{"formula": "CdZnS2", "sg": "P3m1", "case": "(11-20) biaxial strain, ε∥ = -3%, ε⊥ = 0", "xc": "PBE", "calculated energy band gap [eV]": 1.60}
{"formula": "Ba3SrTa2O9", "sg": "P-3m1", "case": "(0001)-plane biaxial strain: -1.5%", "xc": "HSE06@PBE", "calculated energy band gap [eV]": 5.23}
{"formula": "MoCo2B4", "sg": "Immm", "case": "(010)-plane biaxial strain: -3%", "xc": "r²SCAN", "calculated energy band gap [eV]": 0.00}
{"formula": "MgCdTe2", "sg": "P-4m2", "xc": "PBEsol", "calculated energy band gap [eV]": 1.42}
{"formula": "TaSbO5", "sg": "P2/m", "xc": "PBE+U", "calculated energy band gap [eV]": 0.61}
{"formula": "SnGe3O4", "sg": "Pm", "xc": "LAK", "calculated energy band gap [eV]": 1.26}
{"formula": "I2O5", "sg": "P21/c", "xc": "SCAN", "calculated energy band gap [eV]": 3.05}
{"formula": "GaAlO3", "sg": "Pm-3m", "xc": "HSE06", "calculated energy band gap [eV]": 0.00, "experimental value": "GaAlO3 (alloy, R-3c): band gap = 6.45 eV (film, XPS energy-loss onset)"}
{"formula": "Hf3GeO8", "sg": "P-43m", "xc": "PBEsol", "calculated energy band gap [eV]": 4.35}
{"formula": "SnCdS2", "sg": "P-6m2", "xc": "rev-vdW-DF2", "calculated energy band gap [eV]": 0.00}
{"formula": "MoSSe", "sg": "P-3m1", "xc": "GFN1-xTB (tight binding)", "remark": "doubtful: it relaxed to a cell whose proportions differ from the given one's by over 8%", "calculated energy band gap [eV]": 0.97, "experimental value": "MoSSe (P3m1): band gap = 1.96 eV (film, 1 layer, 13 K, scanning tunnelling spectroscopy)"}
{"formula": "Al4S3Se3", "sg": "P2/m", "xc": "r²SCAN+rVV10", "calculated energy band gap [eV]": 0.91}
{"formula": "Cu2Al2S3Se", "sg": "C2", "xc": "GW (G₀W₀@PBE)", "calculated energy band gap [eV]": 2.28}
{"formula": "wurtzite GaN", "case": "+1.8% [0001]/[11-20] shear strain", "xc": "RPBE", "calculated energy band gap [eV]": 1.59, "experimental value": "unstrained GaN (wurtzite, P63mc): band gap = 3.39 eV (298 K)"}
{"formula": "TaTe4", "sg": "P4/mcc", "xc": "B3LYP", "calculated energy band gap [eV]": 0.00, "experimental value": "band gap = 0 eV (metallic, no gap)"}
{"formula": "Sr2ZrTiO6", "sg": "P4mm", "xc": "r²SCAN+rVV10", "calculated energy band gap [eV]": 2.36}
{"formula": "In2AlP2Sb", "sg": "Imm2", "case": "(100)-plane biaxial strain: -0.75%", "xc": "HSE06@PBE", "calculated energy band gap [eV]": 1.08}
{"formula": "Pb2SSe", "sg": "P4/nmm", "xc": "PBEsol", "calculated energy band gap [eV]": 0.26, "experimental value": "PbS0.5Se0.5 (alloy, Fm-3m): band gap = 0.33 eV (300 K)"}
{"formula": "HfTa7N8", "sg": "Cmmm", "xc": "r²SCAN", "calculated energy band gap [eV]": 0.00}
{"formula": "Sn6PAs3", "sg": "R-3m", "case": "fixed Cd6PAs3 cell", "xc": "PBEsol", "calculated energy band gap [eV]": 0.00}
{"formula": "MgZnO2", "sg": "P4/mmm", "case": "+1% [100] uniaxial strain", "xc": "HSE06", "calculated energy band gap [eV]": 3.58, "experimental value": "Mg0.5Zn0.5O (alloy): band gap = 4.5 eV (film, metastable solid solution)"}
{"formula": "ZnCdSe2", "sg": "P3m1", "xc": "LDA", "calculated energy band gap [eV]": 0.34, "experimental value": "ZnCdSe2 (alloy, F-43m): band gap = 2.1 eV (experimental value quoted from Adachi's 2009 compilation)"}
{"formula": "ZrSe3", "sg": "P21/m", "case": "+1.5% strain along [100], no Poisson relaxation", "xc": "r²SCAN+D3(BJ)", "calculated energy band gap [eV]": 0.71, "experimental value": "unstrained ZrSe3 (ZrSe3 type, P21/m): optical gap = 1.25 eV"}
{"formula": "Ga2Al5As7", "sg": "C2", "case": "C2 order with 43% unlike pairs", "xc": "PBE", "calculated energy band gap [eV]": 1.56}
{"formula": "BiSb3Se4Te2", "case": "atomically thin sheet, biaxial in-plane strain ε = -1.6%", "xc": "HSE06@PBE", "calculated energy band gap [eV]": 1.38}
{"formula": "Hf2TiN3", "sg": "C2/m", "case": "Immm ordering", "xc": "LDA", "calculated energy band gap [eV]": 0.00}
{"formula": "Y2InGaO6", "sg": "P-6m2", "xc": "PBE0@PBE", "calculated energy band gap [eV]": 4.64}
{"formula": "SnWO5", "sg": "I4mm", "xc": "HSE06@PBE", "calculated energy band gap [eV]": 4.02}
{"formula": "Sb4As3I3", "sg": "Cm", "case": "+1.5% [001] uniaxial strain", "xc": "LDA", "calculated energy band gap [eV]": 0.00}
{"formula": "SnSi2O6", "sg": "C222", "xc": "PBE", "calculated energy band gap [eV]": 3.34}
{"formula": "In5S5Cl", "sg": "P21/m", "case": "(001)-plane biaxial strain: +0.75%", "xc": "HSE06@PBE", "calculated energy band gap [eV]": 1.87}
{"formula": "LiNbO3-type NiTiO3", "xc": "HSE06", "calculated energy band gap [eV]": 3.99}